OSc2Sn [P6_3/mmc] / PBEsol / cell volume per atom 16 Å³ per atom
orthorhombic ZnGeN2 [Pna21], +1.5% uniaxial strain along [100] / r²SCAN / cell volume per atom 11 Å³ per atom; vs expt.: unstrained ZnGeN2 (Pna21): volume = 11.40 Å³/atom (diffraction)
O5TaW [C2/c], on the lattice of VWO5 / PBEsol / avg. NN distance rNN 1.849 angstrom / average Ta-site bond length (4 nearest neighbors) 1.840 angstrom
Ga2N3Sc [Amm2], on the lattice of ScAl2N3 / HLE16 / hole conductivity effective mass (directional harmonic mean) 0.436 m0
Al4Cu3La2Mg [P-4m2], -2.4% biaxial strain in the (100) plane / r²SCAN / electronic density of states near the Fermi level (within about 0.2 eV) 0.593 states/eV per atom / strain energy 10.44 meV atom⁻¹ / avg. in-plane stress (+ = tension) -3.780 GPa
CdLa2S4 [Fd-3m] / PBEsol / electron band mass 0.24 m0
VIrCoGe [P4mm] / MACE-MPA-0 (machine-learned potential) / formation energy -0.2 eV/atom
Cd2S4TeZn3 [R3m], on the lattice of Mg2Zn3S4Te / r²SCAN / photon energy at which the absorption coefficient reaches 10 μm⁻¹ 3.177 eV / R(589 nm) 21.06 % / refractive index at 589 nm 2.695 / imaginary part of the refractive index at 589 nm 0.063 / refractive index at 193 nm 2.227 / imaginary part of the refractive index at 193 nm 2.151
A15 AuNb3, -2.4% biaxial strain in the (001) plane / AM05 / electronic density of states near the Fermi level (within about 0.2 eV) 1.397 states/eV per atom
F2OPu2S [P-4m2] / r²SCAN / cell volume per atom 17 Å³ per atom
P3SSc4 [Cmmm], -0.8% biaxial strain in the (100) plane / r2SCAN+D3(BJ)-ATM / electronic density of states near the Fermi level (within about 0.2 eV) 0.204 states/eV per atom / strain energy 1.691 meV atom⁻¹ / avg. in-plane stress (+ = tension) -1.879 GPa
krypton [Fm-3m], at 8 GPa / r2SCAN+D3(BJ) / median energy of optical transitions 13.35 eV
Br2NaO4Sb3 [Amm2] / PBEsol / formation energy -1.4 eV/atom
C2Mn2Y [I4/mmm], spins ferromagnetic / r²SCAN (remark: doubtful: it relaxed to a cell whose proportions differ from the given one's by over 8%) / cell volume per atom 12 Å³ per atom
Ru4IrPtNi2Al8 [Fmm2] / MACE-MPA-0 (machine-learned potential) / formation energy -0.8 eV/atom
fcc gold, +1.5% biaxial strain in the (111) plane, other dimensions held / PBEsol / imaginary part of the refractive index at 193 nm 1.510